melanothallite (Cu2OCl2): theory against experiment

### Formation energy
| source | value | notes |
|---|---|---|
| r2SCAN | -0.756 eV/atom | calculated |
| r2SCAN+U | -0.775 eV/atom | calculated |
| PBEsol | -0.56 eV/atom | calculated |
| r2SCAN+rVV10 | -0.795 eV/atom | calculated |
| experiment | -384.6 kJ/mol, or -0.7973 eV/atom | formation enthalpy, 298 K |
| experiment | -384.65 kJ/mol, or -0.79733 eV/atom | formation enthalpy, 298 K |

### Density
| source | value | notes |
|---|---|---|
| r2SCAN | 4.03 g/cm³ | calculated |
| r2SCAN+rVV10 | 4.18 g/cm³ | calculated |
| r2SCAN+U | 4.03 g/cm³ | calculated |
| PBEsol | 4.041 g/cm³ | calculated |
| experiment | 4080 kg/m³, or 4.08 g/cm³ | - |

### Volume
| source | value | notes |
|---|---|---|
| r2SCAN+U | 17.64 Å³/atom | calculated |
| PBEsol | 17.59 Å³/atom | calculated |
| r2SCAN+rVV10 | 17.01 Å³/atom | calculated |
| r2SCAN | 17.65 Å³/atom | calculated |
| experiment | 17.32 Å³/atom | 293 K, diffraction |
| experiment | 17.38 Å³/atom | diffraction |